Simulation summary

| Compound | Symmetry | Case | Method | Remark | Result | experimental value |
|---|---|---|---|---|---|---|
| scheelite-type WBaO4 | I41/a, tetragonal | using the r²SCAN-relaxed structure | G₀W₀@r2SCAN | - | calculated band gap 7.42 eV | - |
| chalcopyrite ZnSnP2 | I-42d | - | optB86b-vdW | - | ΔH_f -0.19 eV/atom | formation enthalpy -86.6 kJ/mol, or -0.224 eV/atom |
| Heusler Ru2TiSn | Fm-3m | - | vdW-DF-cx | - | ΔH_f -0.58 eV/atom | - |
| chalcopyrite CdGeAs2 | - | r2SCAN+rVV10 optimized structure | evGW0 | - | calculated minimum direct energy gap 0.47 eV | band gap 0.57 eV |
| Ni2YB2C | I4/mmm, tetragonal | - | MS2 | - | longitudinal velocity of sound 7.01 km s⁻¹; speed of sound (shear) 3.69 km s⁻¹; Debye temperature 552 K | Debye temperature 490 K (calorimetric, specific heat) |
| zinc-blende CdS | F-43m, cubic | - | rev-vdW-DF2 | - | bulk elastic modulus 57 GPa | CdS (hexagonal, P63mc): bulk modulus 59 GPa (293 K, polycrystal average from single-crystal data) |
| barium lanthanum indium sulfide (BaLa2In2S7) | Pbam, orthorhombic | - | DFT-PBE | - | calculated minimum direct energy gap 1.31 eV | - |
| Ruddlesden-Popper Zr2Ba3S7 | P42/mnm, tetragonal | - | HSEsol | - | volume 26.0 Å³ per atom | volume 26.32 Å³/atom (153 K, diffraction) |
| zinc bromide (ZnBr2) | I41/acd, tetragonal | - | BEEF-vdW | - | unit-cell edge length a 12.159 Å; lattice parameter c 21.948 Å | a = 11.434, c = 21.8 Å |
| rutile-type MnF2 | - | - | revTPSS | - | polycrystalline shear modulus G 26.2 GPa; isotropic Young's modulus 71.5 GPa; aggregate Poisson's ratio 0.367; C11 100 GPa; C12 81.5 GPa; C13 74.6 GPa | shear modulus 29.99 GPa (rutile, 293 K, Hill average of single-crystal constants, pulse ultrasonic), Poisson's ratio 0.343 (rutile, 298 K, Hill average from single-crystal elastic constants, resonance), C11 105 GPa (single crystal, 200 K, ultrasonic velocity), C12 79.5 GPa (rutile, single crystal, 300 K, ultrasonic velocity), C13 71 GPa (rutile, single crystal, resonance frequency) |
| Magnéli phase Ti4O7 | - | - | SCAN | - | volume 10.5 Å³ per atom | volume 10.59 Å³/atom (diffraction) |
| neodymium nickel boride (Nd3Ni13B2) | P6/mmm, hexagonal | - | r2SCANh | in its own antiferromagnetic order; 4f moments left out | net magnetization 0.00 Bohr magnetons per atom | Nd3Ni13B2 (phase not stated): saturation moment per atom 0.381 μB (4.2 K, at 9 T) |
| half-Heusler SnCoTi | - | - | DFT-PBEsol | - | net magnetization 0.00 Bohr magnetons per atom | saturation moment per atom 0.119 μB (C1_b half-Heusler) |
| Cu3SbSe4 | I-42m | - | BEEF-vdW | - | ΔH_f -0.18 eV/atom | formation enthalpy -178 kJ/mol (at 298 K, by electromotive force measurements) |
| gamma'-MoC | - | - | r2SCAN+rVV10 | - | cohesive energy per atom 6.81 eV/atom | - |
| nickel oxide (NiO) | Fm-3m, cubic | - | optB86b-vdW | - | TO phonon frequency at Γ 358 cm-1 | zone-centre TO phonon 400 cm⁻¹ (298 K, green NiO, infrared) |
| ceria (CeO2) | Fm-3m, cubic | - | optB86b-vdW | - | C33 341 GPa; C44 55.3 GPa; C66 55.3 GPa | C44 60 GPa (fluorite, single crystal, 298 K) |
| cerium ruthenium silicide (CeRu2Si2) | I4/mmm, tetragonal | - | PBE+D3 | - | volume 16.6 Å³ per atom | volume 17.15 Å³/atom (diffraction) |
| jeppeite (Ti6K2O13) | - | - | BEEF-vdW | - | unit-cell edge length a 15.872 Å; unit-cell parameter b 3.820 Å; lattice parameter c 9.270 Å; unit-cell angle β 100.42 deg | - |
| Be3Al2Si6O18 | P6/mcc | - | optB88-vdW | - | C33 268 GPa; C44 60.5 GPa; C66 83.9 GPa | C33 277.6 GPa (beryl, single crystal, 298 K), C44 67.7 GPa (beryl), C66 97.25 GPa (beryl) |
| fluorite-type CoSi2 | Fm-3m, cubic | - | r2SCAN0 | - | unit-cell edge length a 5.268 Å | a = 5.365 Å (cubic) |
| GaTb4SbS9 | Aea2, orthorhombic | - | HSEsol | - | ΔH_f -1.78 eV/atom | - |
| antifluorite Be2B | Fm-3m | - | DFT-r2SCAN | - | ΔH_f 0.05 eV/atom | formation enthalpy -16.7 kcal/mol (298 K) |
| PbFCl-type SrClF | - | - | DFT-HSE06 | - | volume 20.0 Å³ per atom | volume 19.74 Å³/atom (diffraction) |